DFT results

- TlI3 [Pnma], (001) surface, 9.6 Å film: WC (remark: doubtful: it includes the strain energy of another functional's geometry) surface formation energy 0.10 J m⁻²
- GdSeO3Cl(0 1 0) slab [#62], thickness t = 3.5 Å: r2SCAN surface formation energy 0.48 J m⁻²
- AlGaScP3 [#21]: HSE06 volumetric mass density 2.910 g/cm3, mean distance to the closest neighbouring atom 2.411 Å, unit-cell parameter a 5.585 Å, b 16.86 Å, length of lattice vector c 5.686 Å, average distance from Ga to its 4 nearest neighbors 2.400 Å
- Pt, (111)-oriented film, thickness of about 9 Å, with substitution of the outermost Pt by Co: LDA DOS within ~0.2 eV of E_F 1.423 states/eV per atom, spin polarization ratio near the Fermi energy -71.66 %, maximum spin magnetic moment on a single atom 1.959 μ_B
- GaCuSTe [#9]: BEEF-vdW hole conductivity effective mass (directional harmonic mean) 0.248 mₑ
- Al2SrAs2(11-20) slab [#194], thickness t = 4.0 Å: r2SCAN computed direct gap E_g,dir 0.854 eV
- AlPS4 [#12], neutral P self-interstitial, vs. pure elements, 48 atoms/cell: vdW-DF2 (remark: doubtful: it includes the strain energy of another functional's geometry) energy of formation 2.96 eV
- Zn5Ag2Ru [#69]: PBEsol (remark: doubtful) DOS within ~0.4 eV of E_F 0.369 states/eV per atom
- TaGaO4 [#30]: AM05 computed largest E_g near the Fermi energy 3.344 eV, computed E_gap (HOMO-LUMO) 3.344 eV [measured: TaGaO4 (P2/c): band gap 4.61 eV (powder, diffuse reflectance)]
- PdP2S6 [#5], isolated sheet, 1L: HSE06+D3 electron affinity 5.21 eV
- Zr2TiGeO8 [Cmm2], P substituting for O (site 1 of 4), 1 in 16: r2SCANh computed largest E_g near the Fermi energy 1.940 eV, computed E_gap (HOMO-LUMO) 1.940 eV, total spin magnetic moment of the cell 1 μ_B, maximum spin magnetic moment on a single atom 0.409 μ_B
- Zr2SSe3 [#31], isolated sheet, 1L: r2SCAN+rVV10 ionization energy 6.08 eV
- ZrTi6N7 [I4/mmm]: r2SCAN unit-cell parameter a 3.044 Å, length of lattice vector c 30.00 Å
- VSe2 [#187]: r2SCAN+D3(BJ) volume 20.3 Å3/atom
- In8Te2Se3S3 [Pm], Ge substituting for In (site 3 of 8), 1 in 16: LDA (remark: doubtful) total spin magnetic moment of the cell 0.493 μ_B, maximum spin magnetic moment on a single atom 0.079 μ_B
- Zn3Cd2MgSe6 [#8]: r2SCAN unit-cell parameter a 15.44 Å, b 4.130 Å, length of lattice vector c 9.859 Å, lattice parameter β (conventional cell) 105.4 deg
- CuPd [#166], neutral Cu vacancy defect, simulation box of 32 atoms: r2SCAN DOS within ~0.4 eV of E_F 0.548 states/eV per atom
- Zr3HfS6(0 1 0) slab [#12], thickness t = 21.3 Å: HSE06 work function φ 3.94 eV
- AuRbS2 [#127]: r2SCAN m_e* 0.66 mₑ
- BaLi2AsP [#42]: r2SCANh volume 20.9 Å3/atom
- CuCaO2(0 0 1) slab [#63], thickness t = 5.7 Å: r2SCAN DOS within ~0.2 eV of E_F 0.827 states/eV per atom
- AlHf4C3 [#194]: rev-vdW-DF2 DOS within ~0.4 eV of E_F 0.212 states/eV per atom
- Al3Ga5As2Sb6 [#6], neutral Sb vacancy defect (site 4 of 6), vs. pure elements, 32 atoms/cell: HSE06 (remark: doubtful: it includes the strain energy of another functional's geometry) energy of formation 3.31 eV
- Hf3N [#182]: revTPSS (remark: doubtful: the average over energy may be far from the value at the Fermi level itself, and can even change the other way) DOS within ~0.4 eV of E_F 0.527 states/eV per atom
- GaPt2La(10-10) slab [#194], thickness t = 15.2 Å: r2SCAN DOS within ~0.2 eV of E_F 0.488 states/eV per atom
- BaPdP [P-6m2]: r2SCAN+SOC (remark: doubtful: it includes the strain energy of another functional's geometry) E_form -1.08 eV per atom
- InTi2Ba3O9 [#164], neutral Ti self-interstitial, vs. pure elements, 30 atoms/cell: MS0 (remark: doubtful: it includes the strain energy of another functional's geometry) energy of formation -2.71 eV
- Bi2Sb2Se3Te3 [#10], isolated sheet, 2L: LDA ionization energy 5.37 eV
- TlAuSe [C2/m], P substituting for Se, 1 in 12: PET-OMat-S (machine-learned potential) (remark: doubtful: it relaxed to a cell whose proportions differ from the given one's by over 8%) ΔE_sub 1.18 eV
- SnW2S4Se2 [#1], Cl-for-S substitution (site 4 of 4), 1/16 substitution: N12 (remark: doubtful: it includes the strain energy of another functional's geometry) ΔE_sub -0.10 eV
- ZnLaCa(1 0 0) slab [#107], thickness t = 5.4 Å: r2SCAN+SOC DOS within ~0.2 eV of E_F 0.777 states/eV per atom
- Ca3SiO5 [P63mc], F substituting for O (site 3 of 3), 1 in 20: r2SCAN+D3(BJ) computed largest E_g near the Fermi energy 2.191 eV, computed E_gap (HOMO-LUMO) 0.825 eV